{"formula": "Ge2Sb2Se5", "sg": "P3m1", "xc": "r2SCAN+rVV10", "volume [Å³ per atom]": 24.6}
{"formula": "Cu2GeS3", "sg": "Imm2", "case": "at 10 GPa", "xc": "PET-OMAD-S (machine-learned potential)", "volume [Å³ per atom]": 16.3}
{"formula": "GdScP2", "sg": "R-3m", "xc": "r2SCAN", "volume [Å³ per atom]": 21.2}
{"formula": "RhSnTe", "sg": "P21/c", "case": "at 1.5 GPa", "xc": "PET-OMat-S (machine-learned potential)", "volume [Å³ per atom]": 22.7}
{"formula": "As4GeS8", "sg": "F-43m", "case": "at 1.5 GPa", "xc": "vdW-DF3-opt2", "volume [Å³ per atom]": 21.8}
{"formula": "MoP", "sg": "P-6m2", "xc": "MS1", "volume [Å³ per atom]": 14.3, "experiment": "volume = 14.35 Å³/atom (diffraction)"}
{"formula": "CrTi3P4", "sg": "P2/m", "xc": "PET-OMat-S (machine-learned potential)", "remark": "not the ground state", "volume [Å³ per atom]": 15.3}
{"formula": "Sc3Ga", "sg": "P6_3/mmc", "xc": "PBEsol", "volume [Å³ per atom]": 20.2}